Formula  Space group  Case  Method  Remark  Result  observed
VMoC  I-4m2  (100) surface, 6.2 Å film  r2SCAN  -  surface energy γ 2.27 J/m2  -
MgZn3F8  #71  -  PET-MAD-S 1.6+D3(BJ) (machine-learned potential)  -  formation energy per atom -2.93 eV per atom  -
Ba2SrSn3O9  #164  neutral vacant Sn site (VSn) (site 1 of 2), 30-atom cell  PBE  -  average displacement of first-nearest-neighbor atoms away from the defect site 0.117 Å; maximum atomic displacement in the host lattice 0.231 Å  -
GeSi4C4Sn  Cm  -  TPSS  -  DOS near EF (about ±0.4 eV) 0.098 states/eV per atom  -
alpha-WO3  #130  (1 0 0) slab, 7.9 Å film  PET-OMat-S (machine-learned potential)  -  surface energy γ 0.92 J/m2  -
rhombohedral CsGeBr3  R3m  Al substituting for Ge, 1 in 7  r2SCAN  -  highest spin moment of any atom 0.163 μB  -
Cd6SSe5  #156  As on the Se site (AsSe) (site 3 of 5), 1 in 15  PET-MAD-S 1.6+D3(BJ) (machine-learned potential)  -  substitutional energy 1.98 eV  -
Cu3Au-type Ag3Au  -  (1 1 1) slab, 7.2 Å film  PBE  -  work function 4.69 eV  -
hexagonal CdTe  -  -  LDA  -  theoretical smallest valence-to-conduction band gap at the same k-point 0.642 eV  CdTe (wurtzite, P63mc): band gap 1.53 eV (nanostructure, micro-photoluminescence)
Ru  -  (0001) slab, 6.4 Å film  r²SCAN+SOC  doubtful: it includes the strain energy of another functional's geometry  surface energy γ 2.70 J/m2  -
NbN  Fm-3m  -  RPBE  -  DOS near EF (about ±0.4 eV) 0.504 states/eV per atom  -
WSSe  #160  2D form, 2 layers  LDA  doubtful  valence band maximum below the vacuum level 4.75 eV  -